{"compound": "rutile-type F2Fe", "method": "PBE", "remark": "not the ground state", "largest local spin magnetic moment μ_spin [μB]": 3.577, "experimental value": "ordered moment 3.93 μB (rutile, single crystal, for Fe, high-energy nonresonant magnetic x-ray diffraction)"}
{"compound": "HfO6Pb2Ti", "space_group": "P4mm, no. 99", "system": "-1.5% biaxial strain in the (100) plane", "method": "PBEsol+U", "effective mass of electrons [m0]": 0.32}
{"compound": "InS", "system": "two-dimensional (2D) nanosheet", "method": "PBEsol", "IP [eV]": 6.39}
{"compound": "L12 GaNi3", "system": "on the lattice of Ni3Si", "method": "CHGNet 0.3.0 (machine-learned potential)", "wavenumber of the lowest-lying optical phonon at the Brillouin zone centre (negative if imaginary) [cm^-1]": 131.4}